Calculated properties

Q: What does r2SCAN+rVV10 give for a neutral N vacancy (site 2 of 3) in Al2B4N5As (space group R3) (48-atom cell)?
A: The calculated maximum gap around the Fermi energy is 1.041 eV and the calculated HOMO-LUMO gap is 0.508 eV.

Q: What does LDA give for Zn_Al (site 2 of 4) in Al2PN (space group Cm) (5.56% Zn doping)?
A: The calculated maximum gap around the Fermi energy is 1.751 eV and the calculated HOMO-LUMO gap is 0.000 eV.

Task: estimate the LDA result for Pb3SnS4 (space group P21/m).
Answer: calculated maximum gap around the Fermi energy 0.493 eV and calculated HOMO-LUMO gap 0.493 eV

Q: What does HSE06 give for Te_Hg[0] in CsNaHgTe2 (space group I-4m2) (supercell size: 45 atoms)?
A: The calculated maximum gap around the Fermi energy is 1.174 eV and the calculated HOMO-LUMO gap is 1.174 eV.

Q: What does HSE06 give for ordered InAs0.75Sb0.25 (space group I-42m)?
A: The calculated maximum gap around the Fermi energy is 0.236 eV and the calculated HOMO-LUMO gap is 0.236 eV.

Q: What does LDA give for Be2H3BO5 (space group P1)?
A: The calculated maximum gap around the Fermi energy is 5.484 eV and the calculated HOMO-LUMO gap is 5.484 eV.

Task: estimate the HSE06 result for S_P (next to 1 Al and 3 Ga) in ordered Ga3.5Al0.5N3P (space group Cm) (1 out of 4).
Answer: calculated maximum gap around the Fermi energy 0.328 eV and calculated HOMO-LUMO gap 0.000 eV

When BaTiO3 (tetragonal, P4mm) is measured, the band gap is 3.26 eV (298 K).
Task: estimate the LC-ωPBE result for rhombohedral BaTiO3 (space group R3m).
Answer: calculated maximum gap around the Fermi energy 9.711 eV and calculated HOMO-LUMO gap 9.711 eV

Task: estimate the HSE06+D3(BJ) result for a neutral Ga-on-In antisite (site 4 of 5) in In5GaSe6 (space group P3m1) (36-atom cell).
Answer: calculated maximum gap around the Fermi energy 1.086 eV and calculated HOMO-LUMO gap 1.086 eV

Task: estimate the HSE06 result for In6P2As3Sb (space group P-4m2).
Answer: calculated maximum gap around the Fermi energy 0.418 eV and calculated HOMO-LUMO gap 0.418 eV

Task: estimate the HSE12 result for V_Se[0] (next to 2 Cd, 1 Mg and 1 Zn) in ordered Mg0.375Cd0.375Zn0.25Se (space group P-4) (supercell size: 32 atoms).
Answer: calculated maximum gap around the Fermi energy 2.509 eV and calculated HOMO-LUMO gap 2.509 eV

Experiment gives undoped Sr2SnO4 (Cmce) an optical gap of 4.6 eV (roughly, at an unstated temperature, by optical absorption).
Q: What does HSE06 give for K_Sr in Sr2SnO4 (space group P42/ncm) (1 out of 8)?
A: The calculated maximum gap around the Fermi energy is 4.037 eV, the calculated HOMO-LUMO gap is 0.050 eV, the net spin magnetic moment per cell is 1 Bohr magnetons and the largest local magnetic moment (spin contribution) is 0.272 Bohr magnetons.

Q: What does HSEsol give for ZnN6 (space group C2)?
A: The calculated maximum gap around the Fermi energy is 5.089 eV and the calculated HOMO-LUMO gap is 5.089 eV.

Q: What does r²SCAN give for Pb_Tl in Na2YTlBr6 (space group R3) (1 out of 4)?
A: The calculated maximum gap around the Fermi energy is 2.710 eV and the calculated HOMO-LUMO gap is 1.383 eV.

Q: What does sX-LDA give for Au_Zn (site 2 of 5) in MgZn5Te6 (space group P3m1) (1 out of 15) (remark: doubtful)?
A: The calculated maximum gap around the Fermi energy is 1.804 eV, the net spin magnetic moment per cell is 0.000 Bohr magnetons and the largest local magnetic moment (spin contribution) is 0.000 Bohr magnetons.

Q: What does HSE06 give for a sheet of MgPSe3?
A: The calculated maximum gap around the Fermi energy is 3.088 eV and the calculated HOMO-LUMO gap is 3.088 eV.